1. hexagonal Al1 Cu3 La2 [P63/mmc]: DFT-PBEsol elastic modulus C33 156.6 GPa, elastic modulus C44 38.02 GPa, VRH Poisson's ratio 0.282, v_L (polycrystal) 4.207 km s⁻¹, polycrystalline transverse sound velocity 2.318 km s⁻¹, Debye temperature Θ_D from the average sound velocity 290.2 K
2. orthorhombic Cu3 Ga8 Pd2 [Cmmm], (010) surface plane, thickness t = 12.3 Å: DFT-HSE06 (remark: doubtful: it includes the strain energy of another functional's geometry) γ_surf 1.10 J/m2
3. orthorhombic ordered Ba0.5Sr0.5Al [Cmcm], (110) surface plane, thickness t = 8.8 Å: DFT-r2SCAN nearest-neighbor distance averaged over all atoms 3.008 angstrom, film thickness t from the outermost nuclear positions 8.122 angstrom, min. internuclear distance 2.538 angstrom
4. Ge3SSeTe [P1], neutral Te-on-Se antisite (3-fold site), 36-atom cell: DFT-r2SCAN mean outward displacement of first-shell atoms from the defect site 0.102 angstrom, largest displacement magnitude among host-lattice atoms 0.118 angstrom
5. trigonal Al2 Mg2 S3 Te2 [P-3m1]: PET-MAD-S 1.6+D3(BJ) (machine-learned potential) elastic modulus C44 11.95 GPa, VRH Poisson's ratio 0.265
6. BaMgPtGe2 [I-4m2], (100) surface, 8.8 Å film: DFT-HSE06 E_vac − E_F 3.25 eV
7. hexagonal Fr1 Sc1 Se2 [P63/mmc], (11-20) surface plane, thickness t = 10.0 Å: DFT-r2SCAN electron affinity 2.24 eV
8. tetragonal Al3 Co4 Ta1 [I4/mmm]: BLYP net magnetic moment μ 0.23 μB/atom
9. tetragonal Ag1 Ba1 F1 S1 [P4/nmm]: DFT-HSE06 length of lattice vector a 4.256 angstrom, c 9.377 angstrom, ρ_calc 5.793 g cm⁻³, nearest-neighbor distance averaged over all atoms 2.661 angstrom, min. internuclear distance 2.635 angstrom
10. Ta [Im-3m]: EAM (force field) incompressibility 192 GPa; vs experimental value: bulk modulus 190 GPa (adiabatic)
11. hexagonal N1 V2 Zn1 [P63/mmc], (10-10) surface plane, thickness t = 12.4 Å: DFT-r2SCAN nearest-neighbor distance averaged over all atoms 2.111 angstrom, film thickness t from the outermost nuclear positions 10.98 angstrom, min. internuclear distance 1.926 angstrom
12. NaFeAlH6 [P312]: rMGGAC calculated largest gap near E_F 1.964 eV, calculated HOMO-LUMO energy gap ΔE_HL 1.964 eV
13. cubic Al1 Co1 Mn2 [F-43m], Sb on the Al site (Sb_Al), doped with 25% antimony: vdW-DF2 (remark: doubtful: the moment doesn't fit the electron count, so bands are partly filled on this k-mesh) total spin magnetic moment of the cell 29.25 μ_B, highest spin moment of any atom 3.403 μ_B
14. BaSrF2, (11-20) film, about 9 Å thick (on the ordered crystal's own axes), with Mg for the outermost Ba: DFT-PBEsol E_vac − E_F 2.47 eV
15. hexagonal Ge1 Ir1 Ti1 [P-6m2], (11-20) surface plane, thickness t = 8.5 Å: DFT-HSE06 calculated electronic band gap 0.00 eV; vs experimental value: bulk Ge1 Ir1 Ti1 (Pnma): band gap 0 eV (a metal, no gap)
16. TaNb8 [I4/mmm]: DFT-HSE06 D(E) averaged from about 0.4 eV below to about 0.4 eV above E_F 1.183 states/eV per atom